First-principles data

We ran vdW-DF-C09 on InP and found that its mean atomic volume is 26 Å3/atom. In the lab, it shows a volume of 25.41 Å³/atom (diffraction).

We ran GFN1-xTB (tight binding) on C [Fd-3m] (-2% biaxial strain in the (001) plane) and found that its mean atomic volume is 5 Å3/atom. Experiment gives unstrained C (Fd-3m) a volume of 5.67 Å³/atom (diffraction).

We ran DFT (PBEsol) on InGa2P2As [P3m1] and found that its mean atomic volume is 23 Å3/atom.

When Ag3Pd [Pm-3m] is calculated with DFT-LDA, the mean atomic volume is 16 Å3/atom.

When AgCuPt [F-43m] is calculated with revPBE, the mean atomic volume is 18 Å3/atom.

We ran r2SCAN meta-GGA on MoP [P-6m2] (+1.5% uniaxial strain along [1-100]) and found that its mean atomic volume is 15 Å3/atom. As measured, unstrained MoP (P-6m2) has a volume of 14.35 Å³/atom (diffraction).

When NaI [Fm-3m] is calculated with DFT (PBEsol), the mean atomic volume is 33 Å3/atom. In experiments on it, the volume is 33.90 Å³/atom (diffraction).

When hexagonal close-packed Y (biaxially strained by +1.5% in the (11-20) plane) is calculated with r2SCAN meta-GGA, the mean atomic volume is 34 Å3/atom. As measured, unstrained Y (P63/mmc) has a volume of 33.79 Å³/atom (diffraction).

We ran PET-OMAD-S (machine-learned potential) on ordered K0.75Na1.25S [P-43m] and found that its mean atomic volume is 27 Å3/atom.

We ran PET-OMAD-S (machine-learned potential) on Y4Sb3P [Pm-3m] and found that its mean atomic volume is 27 Å3/atom.

When InTe [Fm-3m] is calculated with PBE+D3, the mean atomic volume is 30 Å3/atom. When it is measured, the volume is 29.22 Å³/atom (diffraction).

We ran r2SCAN meta-GGA on omega-Ti (at p = 8 GPa) and found that its mean atomic volume is 16 Å3/atom. As measured, Ti (P63/mmc) at ambient pressure has a volume of 17.66 Å³/atom (diffraction).